{"compound": "BiMg3ClI2", "space_group": "Pm", "method": "r2SCAN", "⟨d⟩ from the Mg site to its 4 NNs [Å]": 2.749}
{"compound": "monoclinic NiP2", "system": "(010) biaxial strain, ε = +3%", "method": "GAM", "remark": "without LO-TO splitting", "maximum zone-center phonon frequency (no LO-TO splitting) [cm^-1]": 457}
{"compound": "AcZn2VN4", "space_group": "I-42m", "system": "+2% uniaxial strain along [001]", "method": "MACE-MPA-0+D3(BJ) (machine-learned potential)", "stress along the uniaxial loading direction (positive for tension) [GPa]": 1.726}
{"compound": "Cu3Au-type Cu3Pt", "system": "(001) biaxial strain, ε = +2.4%", "method": "SevenNet-0 (machine-learned potential)", "minimum optical phonon frequency ω_min at the Γ point (imaginary modes negative) [cm^-1]": 94.00}
{"compound": "HgCd3S2Se2", "space_group": "R3m", "system": "(10-10) biaxial strain, ε = +2%", "method": "r2SCAN", "c-axis length [Å]": 42.52, "ρ_calc [g/cm3]": 5.692, "average nearest-neighbor distance ⟨d_NN⟩ [Å]": 2.601, "shortest Cd–neighbor distance in the first coordination shell [Å]": 2.563, "maximum distance from Cd to its first-shell neighbors [Å]": 2.683, "(10-10) out-of-plane strain [%]": -2.215}
{"compound": "HgS", "space_group": "C2", "method": "optB88-vdW", "computed VBM–CBM gap [eV]": 1.17, "experiment": "HgS (P3221): band gap 2.27 eV (roughly, an optical gap, at an unstated temperature)"}
{"compound": "Al3N2P", "space_group": "P3m1", "method": "TPSS", "cell volume per atom [Å³ per atom]": 13.3}
{"compound": "Cu3Pd", "space_group": "I4/mmm", "method": "HSE06", "cell volume per atom [Å³ per atom]": 12.8, "experiment": "Cu3Pd (P4/mmm): volume 12.50 Å³/atom (diffraction)"}
{"compound": "InGaBP3", "space_group": "Cm", "method": "HSE06", "cell volume per atom [Å³ per atom]": 18.5}
{"compound": "PtNb7", "space_group": "P4/mmm", "method": "r2SCAN", "remark": "without LO-TO splitting", "maximum zone-center phonon frequency (no LO-TO splitting) [cm^-1]": 246}
{"compound": "Au3Sr2Ge", "space_group": "R-3m", "system": "(0001) biaxial strain, ε = -0.75%", "method": "PBEsol", "minimum optical phonon frequency ω_min at the Γ point (imaginary modes negative) [cm^-1]": 42.55}
{"compound": "LaPdSi", "space_group": "P-6m2", "system": "+2.4% uniaxial strain along [1-100]", "method": "vdW-DF-cx", "remark": "doubtful: it relaxed to a cell whose proportions differ from the given one's by over 8%", "cell volume per atom [Å³ per atom]": 21.8}
{"compound": "AgCd2GaTe4", "space_group": "I-42m", "system": "+0.5% biaxial strain in the (001) plane", "method": "MS1", "elastic strain energy [meV per atom]": 0.236, "mean in-plane stress (negative in compression) [GPa]": 0.233}
{"compound": "BAl2N3", "space_group": "Cc", "method": "r2SCAN", "cell volume per atom [Å³ per atom]": 8.8}
{"compound": "LiMn3S4F2", "space_group": "P-3m1", "system": "-2% uniaxial strain along [11-20]", "method": "LDA", "computed VBM–CBM gap [eV]": 0.00}
{"compound": "In5Ga2P3Bi4", "space_group": "R3m", "method": "HSE06", "computed VBM–CBM gap [eV]": 0.00}
{"compound": "Ag2MnSiS3Se", "space_group": "Cm", "method": "r2SCAN", "net spin moment [μB per atom]": 0.62}
{"compound": "zinc-blende GaN", "space_group": "F-43m", "method": "DD-r2SCANH", "computed VBM–CBM gap [eV]": 3.48, "experiment": "band gap 3.3 eV (zincblende, 0 K)"}
{"compound": "NiCoRh8", "space_group": "P2/m", "method": "LDA", "remark": "doubtful: it includes the strain energy of another functional's geometry", "ΔH_f [eV per atom]": 0.05}
{"compound": "Hg4MgSTe4", "space_group": "I-4m2", "system": "+1.5% equibiaxial strain in (001), other strain components zero", "method": "MACE-MPA-0 (machine-learned potential)", "elastic strain energy [meV per atom]": 3.840, "mean in-plane stress (negative in compression) [GPa]": 1.156}
{"compound": "YMgPd6", "space_group": "P4/mmm", "method": "SOGGA", "computed VBM–CBM gap [eV]": 0.00}
{"compound": "SnC2N2Se2", "space_group": "P-1", "method": "r2SCAN+rVV10", "hole effective mass (harmonic mean over directions) [mₑ]": 0.649}
{"compound": "SrCaNCl", "space_group": "R3m", "method": "r2SCAN", "cell volume per atom [Å³ per atom]": 20.9}
{"compound": "SnAuW4C2", "space_group": "P-6m2", "method": "rVV10", "density of states within about 0.2 eV of the Fermi energy [states/eV per atom]": 0.795}